First-principles data

* Pt6TiSi2 (P-6): SCAN (remark: doubtful: it includes the strain energy of another functional's geometry) E$_{form}$ -0.75 eV per atom
* InBPSb (R3m, no. 160), under 6 GPa: r²SCAN (remark: without LO-TO splitting) highest Γ-point phonon frequency 722 1/cm
* CdPbS$_2$ (P3m1, no. 156), under 1 GPa: PBE electron effective mass m* 0.41 m₀
* beta-Si3N4 (P63/m), at 8 GPa: HSE06@PBE calculated minimum direct band gap 6.087 eV; vs measured: Si3N4 (Fd-3m) at ambient pressure: band gap = 5.05 eV
* 4H-ZnS (P63mc), -2.25% biaxial strain in the (0001) plane, other dimensions held: PBE+D3(BJ) energy relative to the unstrained structure 10.85 meV/atom, avg. in-plane stress (+ = tension) -4.217 GPa
* MoW$_2$Si$_6$ (C222, no. 21), -2% (010) biaxial strain: PET-OMAD-S (machine-learned potential) cell volume per atom 12.9 Å^3/atom
* Sr2IrSnO6 (P4/mmm): PBEsol (remark: doubtful) spin polarisation near the Fermi level -8.36 %
* MoCr$_7$N$_8$ (Cm, no. 8): LDA (remark: doubtful) electronic DOS in a window of about ±0.4 eV centered on the Fermi energy 0.623 states/eV per atom
* CdHg5Te6 (P31m): MACE-MPA-0 (machine-learned potential) bulk modulus K 34 GPa
* As$_2$Sb$_2$SeS$_3$Te$_2$, ultrathin sheet: PBEsol (remark: without LO-TO splitting) highest Γ-point phonon frequency 305 1/cm
* NaLaScNbO6 (C2/m), +3% uniaxial strain along [100], other dimensions held: r²SCAN (remark: doubtful) electron effective mass m* 0.91 m₀
* LiHgP (F-43m), +3% biaxial strain in the (111) plane, other dimensions held: HSE06 (remark: doubtful: the gap is so narrow that the bands may be crossed or inverted) calculated minimum direct band gap 0.104 eV
* ZnHgPb$_6$Se$_8$ (P2/m, no. 10), -1.2% (001) biaxial strain: PBE directionally averaged hole effective mass (harmonic mean) 0.424 m₀, energy relative to the unstrained structure 1.247 meV/atom, avg. in-plane stress (+ = tension) -0.542 GPa
* Sn$_2$GeSi$_5$ (Cm, no. 8): MACE-MPA-0 (machine-learned potential) E$_{form}$ 0.11 eV per atom
* TiSrO$_2$Se (Pmm2, no. 25), under 7.5 GPa: HSE06 calculated minimum direct band gap 2.234 eV
* YPtSb (F-43m): SevenNet-l3i5+D3(BJ) (machine-learned potential) bulk modulus K 108 GPa
* CaZnAsBr (R3m): LDA cell volume per atom 31.7 Å^3/atom
* Cd₂AsBr (#160): LDA (remark: doubtful: the cell is unstable against strain in DFT) elastic stiffness coefficient c$_{11}$ 59.33 GPa, elastic stiffness coefficient c$_{12}$ 64.22 GPa, elastic stiffness coefficient c$_{13}$ 15.46 GPa, elastic stiffness coefficient c$_{33}$ 38.14 GPa, elastic stiffness coefficient c$_{44}$ 4.68 GPa
* anatase-type ZrO$_2$ (I4$_1$/amd, no. 141): HSE06@PBE calculated electronic band gap 5.89 eV; vs measured: ZrO2 (P21/c): band gap = 5.5 eV
* W$_2$NbCN$_2$ (Cm, no. 8), -0.75% (001) biaxial strain: PBEsol maximum distance from W to its first-shell neighbors 2.230 Å, ε$_{zz}$ (z normal to the (001) plane) 0.514 %
* LaYTi2O6 (P-3m1): MACE-MPA-0 (machine-learned potential) bulk modulus K 147 GPa
* CoFeB (Amm2, no. 38), under uniaxial strain of +3% in the [100] direction: PET-OMat-S (machine-learned potential) energy relative to the unstrained structure 7.292 meV/atom, longitudinal stress in uniaxial tension (+) or compression (−) 8.532 GPa
* hexagonal FeSe (P6$_3$/mmc, no. 194): PBE net magnetic moment μ 0.00 μ_B/atom
* GaB$_3$N$_2$P$_2$ (P3m1, no. 156): rev-vdW-DF2 E$_{form}$ 0.12 eV per atom